rhombohedral K2ClBr [R-3m, #166], -2% (0001) biaxial strain by r²SCAN+rVV10 → atomic volume 32 Å³/atom
tetragonal CaFe2PAs [I4mm, #107], [100] axis strained by -3%, remaining dimensions unchanged by PBEsol → average nearest-neighbour interatomic distance 2.353 Å, d_min(P–first shell) 2.153 Å, largest P–ligand distance in the first coordination shell 2.178 Å
trigonal Cd2ZnS2Se [P3m1, #156], +2.25% (0001) biaxial strain by GLLB-SC → electron effective mass m* 0.16 m₀
orthorhombic TaNbN2 [Pmma, #51] by PBE → heat of formation -1.1 eV per atom
SrPtSb [P-6m2] by PET-OMat-S (machine-learned potential) (remark: without LO-TO splitting) → maximum zone-center phonon frequency (no LO-TO splitting) 176 1/cm
trigonal K3ClI2 [P-3m1, #164], +1.2% (11-20) biaxial strain by MACE-MPA-0 (machine-learned potential) → strain energy per atom 0.808 meV atom⁻¹, mean in-plane stress σ_∥ (positive = tensile) 0.259 GPa
orthorhombic Y3InN4 [Cmmm, #65] by PET-OMat-S+D3(BJ) (machine-learned potential) → heat of formation -1.4 eV per atom
Li2CdSi [P-6m2] by r2SCAN → atomic volume 18 Å³/atom
hexagonal lanthanum sesquioxide [P-3m1, #164] by LDA → atomic volume 16 Å³/atom [expt.: La2O3 (Ia-3): volume 18.62 Å³/atom (diffraction)]
GeSb2SeTe3, freestanding sheet by PBEsol (remark: doubtful) → IP 4.4 eV
rhombohedral In7Te10 [R32, #155] by PET-OMat-S (machine-learned potential) → heat of formation -0.3 eV per atom
tetragonal nickelous oxide [P42/mmc, #131] by PBEsol → density 6.460 g/cc, average nearest-neighbour interatomic distance 1.864 Å, lattice parameter a 2.782 Å, unit-cell parameter c 4.960 Å, mean distance between the nickel site and the 4 closest atoms 1.864 Å [expt.: NiO (Fm-3m): density 6.8 g/cm³ (crystallised)]
orthorhombic W2S3Te [Pmc21, #26] by PET-OMat-S+D3(BJ) (machine-learned potential) → atomic volume 19 Å³/atom
trigonal TlAu3NI [P3m1, #156], keeping the CsAu3NI lattice by PBE → calculated band gap E_g 1.0 eV
hcp elemental sodium by r²SCAN+D3(BJ) → atomic volume 36 Å³/atom [expt.: volume 37.81 Å³/atom (5 K, diffraction)]
trigonal Ga2SeS [P3m1, #156] by r2SCAN (remark: doubtful: it includes the strain energy of another functional's geometry) → heat of formation -0.7 eV per atom
α-sodium aluminum dioxide [R-3m, #166], uniaxially strained by -1% along [1-100] by PET-OMat-S (machine-learned potential) → atomic volume 10 Å³/atom
α-quartz SiO2 [P3221] by PBE → lowest zone-center optical phonon frequency (negative if imaginary) 113.6 1/cm, mean high-frequency relative permittivity 2.435 [expt.: electronic permittivity 2.4 (α-quartz)]
orthorhombic MnFe3Co2Ni2 [Fmmm, #69], +1% (001) biaxial strain by PBE → lattice parameter a 6.226 Å, cell parameter along the b axis 7.852 Å, unit-cell parameter c 7.754 Å, density 8.020 g/cc, average nearest-neighbour interatomic distance 2.486 Å, d_min(Ni–first shell) 2.486 Å
trigonal YCd2Si2 [P-3m1, #164] by PBEsol → atomic volume 22 Å³/atom
Ge5SnN8 [R-3m] by mBJ → calculated direct band gap 2.491 eV
PtPdSe2S2, freestanding sheet by PBE → lattice parameter a 5.614 Å, cell parameter along the b axis 5.741 Å, average nearest-neighbour interatomic distance 2.305 Å, vertical height h between the lowest and highest atoms 1.398 Å, d_min(Pt–first shell) 2.322 Å, largest Pt–ligand distance in the first coordination shell 2.451 Å
NbW3S8, sheet, +2.4% uniaxial strain along a shortest lattice vector, other dimensions held by PBEsol → average nearest-neighbour interatomic distance 2.402 Å, vertical height h between the lowest and highest atoms 3.104 Å, d_min(Nb–first shell) 2.445 Å, largest Nb–ligand distance in the first coordination shell 2.466 Å
rhombohedral InAlO3 [R32, #155], -2.4% (10-10) biaxial strain by MACE-MPA-0+D3(BJ) (machine-learned potential) → atomic volume 10 Å³/atom